First-principles data

At the DD-RSH-CAM level, InAlP2 (Pmm2) shows a calculated smallest direct gap of 2.188 eV. Experiment gives Al0.5In0.5P (alloy, F-43m) a smallest direct gap of 2.69 eV (film, 5 K).

At the LAK level, CdSb2PbO6 (R3) (remark: doubtful: it includes the strain energy of another functional's geometry) shows a formation energy of -1.3 eV per atom.

At the r2SCAN level, Sc3N2 (P-3m1) (+0.5% biaxial strain in the (0001) plane) shows a lattice constant a of 3.227 Å, a lattice constant c of 7.906 Å, a density of 3.793 g/cm³, a mean distance to the nearest neighbour of 2.204 Å, a shortest distance from Sc to its first shell of neighbours of 2.181 Å and a longest distance from Sc to its first shell of neighbours of 2.296 Å.

According to r2SCAN, LaMn2Ge2 (Fmmm) has a lattice constant a of 5.999 Å, a lattice constant b of 6.004 Å, a lattice constant c of 11.17 Å, a density of 6.505 g/cm³, a mean distance to the nearest neighbour of 2.725 Å and a mean distance from Mn to its 4 nearest neighbours of 2.588 Å.

At the r2SCAN+D3(BJ)+SOC level, HgIn4Sb4S (R3m) shows a volume of 33 Å³ per atom.

At the PBEsol level, InGaSbP (P4/nmm) shows a lowest optical phonon at the zone centre (negative if imaginary) of 30.17 cm⁻¹.

According to r2SCAN+SOC, Fr2KScBr2Cl4 (I4/mmm) has a hole mass (harmonic mean over directions) of 2.113 m_e.

According to r2SCAN, LuZnGa5 (P4/mmm) has a density of 7.640 g/cm³, a mean distance to the nearest neighbour of 2.687 Å, a lattice constant a of 4.398 Å, a lattice constant c of 6.618 Å and a mean distance from the Lu site to its 14 nearest neighbours of 3.040 Å.

At the MACE-MPA-0 (machine-learned potential) level, BaBO3 (P1) shows a formation energy of -2.5 eV per atom.

At the HSE12 level, CrCu2Pd (P4/mmm) (on the lattice of CrPt2Pd) shows a magnetic moment of 1.2 μB per atom.

At the HSE06 level, ZrTiAgCu (P4mm) shows a volume of 17 Å³ per atom.

At the HISS level, Na2MgGeTe4 (I-42m) (remark: doubtful) shows a hole mass (harmonic mean over directions) of 0.636 m_e.

According to r2SCAN, InAl2P2N (I-4m2) has a hole mass (harmonic mean over directions) of 0.273 m_e.

At the PBEsol level, Al3PAsSb (Cm) (remark: doubtful) shows a static dielectric constant of 12.

At the HSE06 level, NbZr2TiN4 (Pmm2) (on the lattice of HfZr2TiN4) shows a calculated band gap of 0.0 eV.

According to BLYP, ScCu4In (F-43m) has a volume of 16 Å³ per atom.

At the AM05 level, antiperovskite Co4N (-1.5% biaxial strain in the (111) plane) shows a volume of 10 Å³ per atom.

According to r2SCAN, SnHgS2 (P3m1) (+1.5% uniaxial strain along [11-20]) has an energy relative to the unstrained cell of 1.340 meV/atom and a uniaxial stress, positive in tension of 1.076 GPa.

According to r2SCAN, L12 NbRu3 (Pm-3m) (+2% uniaxial strain along [001]) has a density of states within about 0.2 eV of the Fermi level of 1.055 states/eV per atom, a mean Fermi velocity of 5.027 10⁵ m/s, an energy relative to the unstrained cell of 3.982 meV/atom and a uniaxial stress, positive in tension of 4.681 GPa.

At the r2SCAN level, SrGeF6 (Fm-3m) shows an electron effective mass of 0.64 electron masses.

At the PET-OMat-S (machine-learned potential) level, Al2SbAs (P-4m2) (3 + 3 superlattice) shows a mean lattice thermal conductivity at 300 K of 22.72 W/(m K), a lattice thermal conductivity across the c axis at 300 K of 26.67 W/(m K), a lattice thermal conductivity along the c axis at 300 K of 14.82 W/(m K) and a mean lattice thermal conductivity at 300 K with a single isotope of each element of 22.99 W/(m K).

At the PBEsol level, AgInTe2 (I-42d) (remark: without LO-TO splitting) shows a highest zone-center phonon of 165 cm⁻¹. Experiment gives it a highest zone-centre phonon of 168 cm⁻¹ (far-infrared reflectivity).

According to r2SCAN+D3(BJ), RbSc2Cl7 (Cmmm) (+3% biaxial strain in the (001) plane, other dimensions held) has an energy relative to the unstrained cell of 14.68 meV/atom and a mean in-plane stress, positive in tension of 2.787 GPa.

At the DSH level, Sc3Y2GaN6 (P-6m2) shows a calculated band gap of 2.8 eV.

At the PBEsol+DMFT level, zinc-blende MnTe shows a largest lasting moment of a d shell in the paramagnet of 4.825 μB and a largest instantaneous moment of a d shell of 4.843 μB.

According to PET-MAD-S 1.6 (machine-learned potential), Cs2HgIBr3 (Immm) (remark: without LO-TO splitting) has a highest zone-center phonon of 129 cm⁻¹.

At the HSE06+D3(BJ) level, La2SeF2Cl2 (R-3m) shows a lowest optical phonon at the zone centre (negative if imaginary) of 59.42 cm⁻¹.

According to PBEsol, Ba2SrCa (Pmmm) has a Poisson's ratio (Hill average) of 0.233, a longitudinal speed of sound in a polycrystal of 2.551 km/s, a transverse speed of sound in a polycrystal of 1.505 km/s and an elastic Debye temperature of 133.8 K.

At the PBEsol level, RbK2Cu3AsP (R3m) shows a longitudinal speed of sound in a polycrystal of 3.458 km/s, a transverse speed of sound in a polycrystal of 1.915 km/s and an elastic Debye temperature of 221.1 K.

According to PBEsol, FeCr2S4 (C2/m) (-2.4% biaxial strain in the (001) plane) has a lowest optical phonon at the zone centre (negative if imaginary) of 173.3 cm⁻¹.

At the PBEsol level, V4WRu (Cmmm) (-3% biaxial strain in the (001) plane, other dimensions held) shows a density of states within about 0.2 eV of the Fermi level of 0.472 states/eV per atom, an energy relative to the unstrained cell of 45.91 meV/atom and a mean in-plane stress, positive in tension of -19.78 GPa.

According to LDA, rhombohedral graphite (C) (R-3m) has a volume of 9 Å³ per atom. When C (R-3m) is measured, the volume is 8.74 Å³/atom (diffraction).